Calculated properties

Crystal, Space group, System, experiment, Method, Remark, Result
CsKTe, #166, -, -, LDA, -, cell volume per atom 48 Å3/atom
SnClBr3, #9, -, -, rVV10, -, cell volume per atom 31 Å3/atom
SrCaNI, #186, -, -, GGA-PBEsol, -, εs 15
D03 Mn3Ga, #225, -, "Mn3Ga (I4/mmm): ordered moment 3 μB (powder, for Mn, neutron diffraction)", HSE, not the ground state, N(E) within ~0.2 eV of EF 0.514 states/eV per atom; DOS spin polarization near EF -58.46 %; highest spin magnetic moment among all atomic sites 4.351 Bohr magnetons
CoCuAl4, #166, -, -, MACE-MPA-0 (machine-learned potential), -, cell volume per atom 16 Å3/atom
InAl4Sb5, #82, -, -, r²SCAN, -, calculated band gap 1.5 eV
HfTi2InB, P4/mmm, -, -, r²SCAN, without LO-TO splitting, highest phonon wavenumber at q = 0 (without LO–TO splitting) 670 1/cm
Ba2Sn3O8, #12, -0.75% biaxial strain in the (001) plane, -, SevenNet-l3i5 (machine-learned potential), -, lowest optical phonon frequency at Γ (imaginary shown as negative) 90.72 1/cm
Al2GeS, #122, -0.5% biaxial strain in the (110) plane, -, SevenNet-l3i5 (machine-learned potential), without LO-TO splitting, highest phonon wavenumber at q = 0 (without LO–TO splitting) 323 1/cm
YAgS2, #10, -, -, r²SCAN, -, direction-averaged hole mass mh (harmonic mean) 0.445 m₀
Tl3PS3, #160, -, -, r²SCAN, -, cell volume per atom 27 Å3/atom
Sc2PbSnO6, #146, +2% biaxial strain in the (0001) plane, -, optB88-vdW, -, E(ε) − E(0) 9.098 meV atom⁻¹; average in-plane stress (σxx + σyy)/2 (tensile > 0) 5.630 GPa